formula; symmetry; case; functional; remark; result; measured
GeO8Si2Sn; Pm; +2% equibiaxial strain in (010), other strain components zero; GGA-PBE; -; "E_strained − E_unstrained 10.07 meV/atom; mean in-plane stress σ∥ (positive = tensile) 8.241 GPa"; -
cubic AlLaO3; -; +3% uniaxial deformation along [110], cell otherwise fixed; r2SCAN+D3(BJ); -; electron effective mass 0.55 mₑ; -
Re2TaTi; P2/m; -0.5% (001) biaxial strain; PET-OMAD-S (machine-learned potential); -; atomic volume 15.3 Å3/atom; -
STa3Te7W; Pm; -; r²SCAN; doubtful: it includes the strain energy of another functional's geometry; E_form -0.36 eV/atom; -
W2MoSi6; C222; +2% biaxial strain in the (001) plane; GGA-PBEsol; -; "E_strained − E_unstrained 13.57 meV/atom; mean in-plane stress σ∥ (positive = tensile) 7.897 GPa"; -
GeHfO4; P-4m2; -; GGA-PBE; -; computed band gap 1.18 eV; -
Ge5Se4Te; C2/m; at 0.5 GPa; optB88-vdW; doubtful: the gap is so narrow that the bands may be crossed or inverted; computed band gap 0.11 eV; -
Al3AsP2; P3m1; -; GGA-PBE; without LO-TO splitting; highest optical phonon frequency at Γ 427 cm⁻¹; -
AlB2InP4; Amm2; +1% uniaxial deformation along [001]; HSE06@PBE; doubtful: the step to a band edge, which was taken from another method's bands, may not hold here; computed minimum vertical band gap 1.137 eV; -
Au2CdGePt2; P-6m2; at 4.5 GPa; r²SCAN; -; density of states N(E) averaged over approximately EF ± 0.2 eV 0.366 states/eV per atom; -
Al3As2Sb; I-4m2; -; GGA-PBEsol; without LO-TO splitting; highest optical phonon frequency at Γ 365 cm⁻¹; -
MoN3W2; Imm2; -1.2% (001) biaxial strain; r²SCAN; -; "density of states N(E) averaged over approximately EF ± 0.4 eV 0.508 states/eV per atom; E_strained − E_unstrained 7.488 meV/atom; mean in-plane stress σ∥ (positive = tensile) -9.884 GPa"; -
AuCsTe; Pmma; -3.6% (001) biaxial strain; GGA-PBEsol; doubtful; "unit cell dimension a 5.710 Å; min. Au–1NN distance 2.623 Å; maximum first-shell bond length around gold 2.623 Å"; AuCsTe (Pmma): a = 6.211, b = 5.327, c = 7.172 Å (diffraction, on the paper's own axes)
Mg2Sb; Fm-3m; same cell size and shape as Mg2Pb; WC; -; "density of states N(E) averaged over approximately EF ± 0.2 eV 0.662 states/eV per atom; average Fermi velocity 7.750 10⁵ m/s"; -
Au; Im-3m; -; EAM (force field); -; atomic volume 17.3 Å3/atom; Au (Fm-3m): volume = 16.88 Å³/atom (293 K, diffraction)
GaIn2N4Y; Pmm2; -; r²SCAN; doubtful: it includes the strain energy of another functional's geometry; E_form -0.40 eV/atom; -
GeN2Zn; R3m; +2% uniaxial deformation along [0001]; PBE+D3; -; "E_strained − E_unstrained 3.918 meV/atom; tension-positive uniaxial stress 5.221 GPa"; -
antifluorite AsRh2; -; -; LDA; -; "density of states N(E) averaged over approximately EF ± 0.2 eV 0.359 states/eV per atom; average Fermi velocity 7.810 10⁵ m/s"; -
orthorhombic BaCl2; -; -; GGA-PBEsol; without LO-TO splitting; highest optical phonon frequency at Γ 205 cm⁻¹; -
SnGe3O8; Cmmm; -2.4% uniaxial strain along [010]; revPBE+D3(BJ); -; computed minimum vertical band gap 1.157 eV; -
AlGaIn2O6; R3; -; GGA-PBEsol; -; "mass density 6.465 g/cm³; average nearest-neighbor distance 1.963 Å; unit cell dimension a 5.173 Å; unit-cell parameter c 14.04 Å; ⟨d⟩ from the Ga site to its 6 NNs 2.010 Å"; -
Na6OS5; P31m; -1.5% (0001) biaxial strain; HSE06@PBE; -; computed band gap 2.07 eV; -
Gd2NiAs2; P63/mmc; -; PBE+U; -; "unit cell dimension a 4.127 Å; unit-cell parameter c 14.59 Å"; -
SbSe4V; P-6m2; -; MS2; -; "density of states N(E) averaged over approximately EF ± 0.2 eV 0.324 states/eV per atom; spin polarization around the Fermi energy 23.06 %; maximum atom-resolved spin moment 1.169 μ_B"; -